Computed values

ordered Ge0.125Si0.875 (R3) ((0001) biaxial strain, ε = -0.5%) was studied in Tersoff (force field), where its E(ε) − E(0) equals 0.472 meV/atom and its average in-plane normal stress (+ tensile, − compressive) equals -0.809 GPa. MgZnS2 (R-3m) was studied in PBE, where its average volume per atom equals 17 A^3/atom. Li2HfWO6 (P4/m) was studied in PBEsol, where its G_H equals 91.46 GPa, its Hill-averaged Young's modulus equals 226.9 GPa, its elastic constant C11 equals 224.7 GPa, its elastic constant C12 equals 110.1 GPa and its elastic constant C13 equals 48.14 GPa. Within PBEsol, Ba2SnTiO6 (Amm2) (uniaxial [001] strain of +1.5%) is found to have a calculated minimum direct band gap of 2.690 eV. Within PBEsol, zinc metasilicate (Ibam) is found to have a d_max from Si to its first coordination shell of 1.633 Å. Within PBEsol, TiSi3O8 (P3m1) is found to have a volumetric mass density of 1.918 g/cm^3, a mean distance to the closest neighbouring atom of 1.630 Å, a length of lattice vector a of 5.381 Å, a cell parameter along the c axis of 8.979 Å and a ⟨d_NN⟩ (Ti site, 4-fold coordination) of 1.780 Å. CdHgSSe (Pmm2) (+1.2% biaxial strain in the (001) plane) was studied in vdW-DF-cx, where its average volume per atom equals 27 A^3/atom. When Ge0.2Si0.8 (alloy, amorphous) is measured, the optical gap is 1.62 eV (film, hydrogenated (a-Si1-xGex:H), glow discharge). ordered Ge0.2Si0.8 (Cm) (+1% biaxial (100) strain at constant perpendicular cell length) was studied in PBE0@PBE, where its calculated E_gap equals 1.7 eV. Within PW91, InGaAlSb3 (P3m1) (uniaxial [1-100] strain of +2.25%) is found to have an average volume per atom of 33 A^3/atom. LiCo2S2O2 (Cm) (+2.4% biaxial strain in the (001) plane, other dimensions held) was studied in PBEsol, where its mean distance to the closest neighbouring atom equals 1.984 Å, its shortest S–X distance (X in the first shell) equals 2.190 Å and its d_max from S to its first coordination shell equals 2.442 Å. In2AlN3 (P3m1) was studied in PBEsol, where its calculated minimum direct band gap equals 0.181 eV. Experiment gives unstrained GaAsO4 (P3121) a volume of 13.61 Å³/atom (173 K, diffraction). Within PBEsol, α-quartz-type gallium arsenate (P3121) ((10-10) biaxial strain, ε = +0.8%) is found to have an average volume per atom of 14 A^3/atom. BaAg2ZrTe4 (Cmm2) (uniaxial [010] strain of +1%) was studied in AM05, where its electron effective mass m* equals 0.52 mₑ. Within PBE, a sheet of Sb2STe2 (+2.4% in-plane biaxial strain) is found to have an E(ε) − E(0) of 4.465 meV/atom and an average in-plane stress σ_2D (+ tensile, − compressive) of 0.929 N/m. Ti2RuCu (P4mm) was studied in r²SCAN, where its electronic DOS in a window of about ±0.2 eV centered on the Fermi energy equals 0.849 states/eV per atom and its average electron speed at the Fermi level equals 2.901 10⁵ m/s. Within PET-OMat-S+D3(BJ) (machine-learned potential), Al8Te4Se3S (P3m1) (remark: without LO-TO splitting) is found to have a highest phonon wavenumber at q = 0 (without LO–TO splitting) of 449 cm^-1. Within mBJ, YLuO3 (P-3m1) (fixed LaLuO3 cell) is found to have an electron effective mass m* of 1.06 mₑ. A sheet of PtPdSe2S2 (+1.5% uniaxial strain along the shortest lattice vector) was studied in PBE, where its calculated minimum direct band gap equals 1.438 eV. Within PBE+D3(BJ), In2GaPAs2 (I-4m2) is found to have an average volume per atom of 26 A^3/atom. In the lab, unstrained NbNO (P21/c) shows a volume of 10.65 Å³/atom (diffraction). NbNO (I41md) (uniaxial [110] strain of -1%) was studied in PBEsol, where its average volume per atom equals 13 A^3/atom. Within PET-OMAD-S (machine-learned potential), In3Ga3WO12 (R3) is found to have an average volume per atom of 11 A^3/atom. Within PBE, SiAl2 (I4/mmm) is found to have an average volume per atom of 16 A^3/atom. Within PBE, Hf2Pb3C3Sn2 (R3m) is found to have an electronic DOS in a window of about ±0.2 eV centered on the Fermi energy of 0.525 states/eV per atom. Within PBEsol, BaMg2P2 (P-3m1) ((0001) biaxial strain, ε = +0.75%) is found to have a lowest Γ-point phonon frequency excluding acoustic modes (imaginary reported as negative) of 106.9 cm^-1, a direction-averaged optical dielectric constant of 8.568 and a long-wavelength refractive index n_∞ averaged over polarisation directions of 2.927. Within r²SCAN, a sheet of SnHgBi4Te8 (remark: doubtful) is found to have a harmonic average of the effective mass of holes over crystal directions of 0.298 mₑ. Within PBEsol+SOC, alpha-Sn (Fd-3m) (+1.5% biaxial strain in the (001) plane) is found to have an electronic DOS in a window of about ±0.2 eV centered on the Fermi energy of 0.090 states/eV per atom. Within PBEsol, Ru2Ni (Cmme) (fixed Fe2Ni cell) is found to have a mean distance to the closest neighbouring atom of 2.334 Å and an avg. 1NN shell distance (Ru site) of 2.544 Å. Within PBE, alpha-gallium(III) oxide (+1% biaxial (0001) strain at constant perpendicular cell length) is found to have a mean distance to the closest neighbouring atom of 1.969 Å, a shortest O–X distance (X in the first shell) of 1.969 Å and a d_max from O to its first coordination shell of 2.122 Å. Within PBE, Pd3Cu3Si2 (Pmmm) (remark: doubtful: it includes the strain energy of another functional's geometry) is found to have an E_f of -0.2 eV atom⁻¹. Within PET-OMat-S (machine-learned potential), ScVSi2 (Pmn21) is found to have an E_f of -0.6 eV atom⁻¹. Within PBE, ZrNbN2 (P4/mmm) ((001) biaxial strain, ε = -1.5%) is found to have an electronic DOS in a window of about ±0.2 eV centered on the Fermi energy of 0.407 states/eV per atom and an average electron speed at the Fermi level of 8.927 10⁵ m/s. CsRbMn2F10 (Pmc21) was studied in PBE+U, where its net spin moment equals 0.4 μB per atom.